Simulation summary

Crystal	Space group	Case	Method	Result	experimental value
monoclinic Al3InN4	Cm	-	vdW-DF-C09	computed band gap 2.4 eV	-
rhombohedral MgCuSnGeO6	R3	-	PBEsol	density 5.921 g/cm³; mean distance to the nearest neighbour 1.957 Å; lattice constant a 5.128 Å; lattice constant c 13.86 Å; mean distance from the Cu site to its 6 nearest neighbours 2.115 Å	-
hexagonal RbFeCl3	P63/mmc	+2% (0001) biaxial strain	LDA	density of states within about 0.2 eV of the Fermi level 1.147 states/eV per atom; spin polarisation near the Fermi level -100 %; largest spin moment on one atom 3.418 μB	unstrained RbFeCl3 (P63/mmc): ordered moment 2 μB (for Fe, 1.6 K, neutron powder diffraction)
Ge2CO2	-	nanosheet, isotropic in-plane strain of +1.5%	PBEsol	electron affinity 5.9 eV	-
Ga5P3As2	R3m	-	r2SCAN	hole mass (harmonic mean over directions) 0.203 m_e	-
tetragonal FeSn2	I4/mcm	AFM, alternating (001) planes	PBEsol	density of states within about 0.4 eV of the Fermi level 1.137 states/eV per atom; largest spin moment on one atom 0.000 μB; energy relative to the ferromagnetic start 178.7 meV per Fe atom	FeSn2 (I4/mcm): ordered moment 1.7 μB (for Fe, 5 K, magnetic structure in MAGNDATA)
monoclinic Pt2Mo2SeTe7	Pm	-	r2SCAN+SOC	density of states within about 0.4 eV of the Fermi level 0.364 states/eV per atom	-
orthorhombic KMnPtF5	Imma	-	PBE+U	computed gap between filled and empty bands at the mesh's k-points, which can be wider than the band gap (0 if under 0.1 eV) 0.59 eV	-
hexagonal CuIn2SnO6	P-6m2	under 5 GPa	LDA	density of states within about 0.2 eV of the Fermi level 0.250 states/eV per atom; spin polarisation near the Fermi level 57.27 %; largest spin moment on one atom 0.556 μB	-
antifluorite Li2Te	-	-3% axial strain in the [001] direction	PBEsol	volume 22 Å³/atom	unstrained Li2Te (Fm-3m): volume 22.93 Å³/atom (diffraction)
Co3Cu	P-3m1	-	PBEsol	density of states within about 0.2 eV of the Fermi level 0.771 states/eV per atom; spin polarisation near the Fermi level -57.07 %; largest spin moment on one atom 1.565 μB	-
Sb4S3Te3	C2/m	+2.4% uniaxial strain along [001]	PBE+D3(BJ)	volume 28 Å³/atom	-
rhombohedral CSi3	R3m	+2.4% biaxial strain in (0001), no Poisson relaxation	MACE-MPA-0 (machine-learned potential)	energy relative to the unstrained cell 7.835 meV/atom; mean in-plane stress, positive in tension 3.389 GPa	-
Hg2Cd2S3Se	P3m1	-	PET-OMat-S (machine-learned potential)	bulk modulus 49 GPa	-
WC-type NbN	-	-	r2SCAN	volume 11 Å³/atom	volume 10.44 Å³/atom (diffraction)
trigonal InAl2P3	P3m1	using the InAl2As3 cell parameters	GW (G0W0 from LDA)	computed band gap 1.7 eV	-